- LaPbTe2 (P4/mmm): DFT-PBEsol incompressibility 51 GPa
- elpasolite K2NaInF6: PET-OMAD-S (machine-learned potential) incompressibility 41 GPa
- Al (Fm-3m): DFT-PBEsol incompressibility 82 GPa [expt.: bulk modulus 75.5 GPa (293 K, 99.99% purity)]
- Nb: DFT-PBEsol incompressibility 183 GPa [expt.: bulk modulus 170.2 GPa (300 K)]
- zinc-blende CdS (F-43m), (110) plane strained biaxially by +1.5%: DFT-PBEsol incompressibility 57 GPa [expt.: unstrained CdS (P63mc): bulk modulus 62 GPa]
- B1 BaS: DFT-PBE incompressibility 42 GPa [expt.: bulk modulus 55.6 GPa]
- TiVC2 (P4/mmm): DFT-r2SCAN incompressibility 290 GPa
- NbTa3 (P4/mmm): PET-MAD-S 1.6 (machine-learned potential) incompressibility 127 GPa
- hexagonal close-packed Zn: DFT-PBEsol incompressibility 85 GPa [expt.: bulk modulus 72 GPa (hcp)]
- Na3LiTe2 (Pn-3m): DFT-PBEsol incompressibility 22 GPa
- rock-salt HfC (Fm-3m): PET-OMAD-S (machine-learned potential) incompressibility 227 GPa [expt.: bulk modulus 243 GPa (rock salt, single crystal, from measured single-crystal elastic constants)]
- Ta2Mo3 (R-3m): PET-OMat-S (machine-learned potential) incompressibility 230 GPa
- fluorite-type PtGa2, in the AuGa2 lattice: DFT-PBEsol incompressibility 79 GPa
- Li3Ag (Pm-3m): PET-OMAD-S (machine-learned potential) incompressibility 25 GPa
- AlB2-type TaB2 (P6/mmm): PET-OMAD-S (machine-learned potential) incompressibility 268 GPa [expt.: bulk modulus 336.3 GPa (AlB2-type hexagonal, powder, equation of state from high-pressure X-ray diffraction)]
- Be4TeSe3 (P-43m): DFT-PBEsol incompressibility 73 GPa
- Zn4TeO3 (P-43m): DFT-PBEsol incompressibility 102 GPa
- BeZnSeTe (R3m), under uniaxial strain of +1% in the [0001] direction: DFT-PBEsol incompressibility 62 GPa
- IrSn2 (Fm-3m): DFT-PBEsol incompressibility 129 GPa
- Sc2AlN3 (Immm): DFT-PBEsol incompressibility 222 GPa
- NiSbS (P213): PET-OMAD-S (machine-learned potential) incompressibility 108 GPa
- TaRuN (P4/nmm): PET-OMAD-S (machine-learned potential) incompressibility 302 GPa
- TiV2CN2 (P-6m2): DFT-PBEsol incompressibility 303 GPa
- AuAg2Sn (P-6m2): MACE-MPA-0 (machine-learned potential) incompressibility 66 GPa
- SrMgO2 (P4/mmm): DFT-r2SCAN incompressibility 115 GPa
- HgCdSe2 (R3m): Stillinger-Weber (force field) incompressibility 53 GPa
- CaCN2 (R-3m): BLYP incompressibility 69 GPa
- Li3Au (Fm-3m): DFT-PBEsol incompressibility 38 GPa
- Cd4SeS3 (Cm): DFT-PBEsol incompressibility 59 GPa
- TiWMoAl (F-43m): SevenNet-l3i5 (machine-learned potential) incompressibility 188 GPa
- zinc-blende ZnS: DFT-PBEsol incompressibility 81 GPa [expt.: bulk modulus 77 GPa (zincblende)]
- TiOs (Pm-3m), on the lattice of HfOs: rev-vdW-DF2 incompressibility 122 GPa